ordered In0.5Al0.5N [P3m1, No. 156], neutral In interstitial (In(i)), (0001) biaxial strain ε = +1.6% (indexed on the ordered crystal's axes), 36 atoms per cell | DFT (PBEsol) | calculated maximum bandgap in the neighbourhood of the Fermi energy 0.323 eV | calculated ε(lowest unoccupied) − ε(highest occupied) 0.000 eV; vs expt.: In0.5Al0.5N (alloy, wurtzite, P63mc): optical gap 2.56 eV (film, sputtered on sapphire, degenerate n-type 10^20-10^21 cm-3, Burstein-Moss shifted)
Ti5MoN6 (100) [C2/m, No. 12], 8.9 Å thick film | DFT (PBEsol) | γ_surf 2.79 J m⁻²
Ge-I | DFT (LDA) | isotropic shear modulus μ (Hill approximation) 54.87 GPa | E_Hill 131.4 GPa | elastic constant C11 127.5 GPa | elastic constant C12 45.02 GPa | elastic constant C44 66.40 GPa | Poisson's ratio (Hill) 0.198; vs expt.: shear modulus 54.8 GPa, Young's modulus 130 GPa, C11 129.2 GPa (diamond, single crystal), C12 47.7 GPa (diamond, single crystal), C44 67.1 GPa (single crystal, 298 K), Poisson's ratio 0.27 (298 K)
In2GaSb3 [Imm2, No. 44] | PW91 (remark: without LO-TO splitting) | top zone-centre optical mode 195 cm^-1
CoCuAl3 [P3m1, No. 156] | EAM (force field) | elastic constant C44 21.22 GPa | Poisson's ratio (Hill) 0.416 | speed of sound (longitudinal, polycrystalline) 5.077 km/s | shear sound speed (polycrystalline) 1.920 km/s | Debye temperature derived from elastic moduli 258.8 K
Pt2SSe2Te [Pm, No. 6] | DFT (r2SCAN) | N(E) within ~0.4 eV of EF 0.237 states/eV per atom
WMo2 [P-3m1, No. 164], Zr-on-W substitution (Zr(W)), on 1 of 9 sublattice sites | DFT (PBEsol) | lattice constant a 4.445 Å | lattice constant c 2.736 Å | ⟨d⟩ from the doped site to its 8 NNs 2.768 Å | relative change in volume per atom 1.026 %
HfTaSe4 [C2/m, No. 12] | PBE+D3(BJ) | N(E) within ~0.2 eV of EF 0.348 states/eV per atom
ordered Mg0.5Cd0.5Te [P-4m2, No. 115], Bi-on-Mg substitution (Bi(Mg)), on 1 of 8 sublattice sites | TPSS | largest atomic spin magnetic moment 0.288 μ_B
Cd2AsBr [P3m1], (11-20) surface, 6.7 Å film | hybrid DFT (HSE06) | calculated minimum direct energy gap 1.849 eV
rock-salt HfC [Fm-3m], Zr substituting for Hf, 1 in 16 | DFT (r2SCAN) (remark: doubtful) | N(E) within ~0.4 eV of EF 0.120 states/eV per atom
PdNi5 [C2/m], Co substituting for Ni (next to 9 Ni and 3 Pd), 1 in 30 | DFT (PBEsol) | substitution energy 0.00 eV
In2S3 (11-20) [R-3, No. 148], 12.9 Å thick film | DFT (r2SCAN) | ionization potential (IP) 6.87 eV
AuInGa [F-43m, No. 216], neutral Ga-on-Au antisite defect (Ga(Au)), 24 atoms per supercell | DFT (PBEsol) | mean outward relaxation of the nearest neighbours around the defect 0.032 Å | largest host-atom relaxation distance 0.060 Å
In3Ga2P3As2 (11-20) [R3m, No. 160], 4.1 Å thick film | DFT (PBEsol) | ionization potential (IP) 5.35 eV
AuGe2 [Fm-3m, No. 225] | MS2 | N(E) within ~0.2 eV of EF 0.506 states/eV per atom | average vF 8.779 10⁵ m/s
GeO2, (001) thin film, thickness ~7 Å, Si replacing the outermost Ge atoms | DFT (PBEsol) | calculated minimum direct energy gap 0.616 eV
ordered Hf0.5Ti0.5O2 (100) [P2_1, No. 4], 9.9 Å thick film | DFT (PBE) | ⟨dNN⟩ 1.949 Å | separation of the film's two opposite outermost atomic planes 9.173 Å | shortest interatomic distance 1.786 Å
ThCu2Ge2 (100) [I4/mmm, No. 139], 4.1 Å thick film | DFT (PBEsol) | N(E) within ~0.2 eV of EF 0.645 states/eV per atom
In2GaAlSbAs3 [Pmm2, No. 25] | DFT (PBEsol) | isotropic shear modulus μ (Hill approximation) 30.03 GPa | E_Hill 76.86 GPa | highest phonon frequency at q = 0 for the cell used in the calculation 327.8 cm^-1 | E_mix (ref. In2GaAlSb4 and In2GaAlAs4, both Pmm2) 7.994 meV/atom | Poisson's ratio (Hill) 0.280 | Vickers hardness (empirical model) 4.534 GPa
Ge7C (11-20) [P3m1, No. 156], 9.5 Å thick film | DFT (r2SCAN) | ionization potential (IP) 4.65 eV
TiWC (11-20) [P3m1, No. 156], 7.5 Å thick film | DFT (PBE) | N(E) within ~0.2 eV of EF 0.815 states/eV per atom
ordered Na0.75Li0.25S (11-20) [P-6m2, No. 187], 4.3 Å thick film | DFT (LDA) | ionization potential (IP) 3.94 eV
Fe2ZrSi2 (100) [I4/mmm, No. 139], 5.7 Å thick film | DFT (PBEsol) (remark: doubtful) | N(E) within ~0.2 eV of EF 1.073 states/eV per atom
Al2H3P3O9 [P6_3/m, No. 176], Cl-on-O substitution (Cl(O)) (2-fold site), on 1 of 18 sublattice sites | RPBE (remark: doubtful: it includes the strain energy of another functional's geometry) | substitution energy 4.48 eV
chalcopyrite ZnGeP2 [I-42d] | HSE03 | calculated minimum direct energy gap 1.940 eV; vs expt.: smallest direct gap 2.39 eV (300 K, reflectance spectra)
ScBSe3 [I-4m2, No. 119] | DFT (r2SCAN) | N(E) within ~0.2 eV of EF 0.302 states/eV per atom
PtTe2 [C2/m, No. 12] | PBE+D3(BJ) | cell volume per atom 24.1 Å^3/atom; vs expt.: PtTe2 (P-3m1): volume 24.43 Å³/atom (diffraction)
Pb4SnSe5 [I4/mmm], (110) surface, 12.1 Å film | PET-OMat-S (machine-learned potential) | γ_surf 0.12 J m⁻²
KI [Immm], Te substituting for I, under -2.25% of biaxial strain in the (110) plane, 25% Te | RPBE+D3 | cell spin magnetic moment 1 μ_B | largest atomic spin magnetic moment 0.344 μ_B
ordered InSb0.25As0.75 [P-43m, No. 215] | revPBE | E_mix (ref. InSb and InAs, both F-43m) 17.07 meV/atom
CdInAlO4 (11-20) [R3m, No. 160], 8.3 Å thick film | DFT (PBEsol) | EA 4.68 eV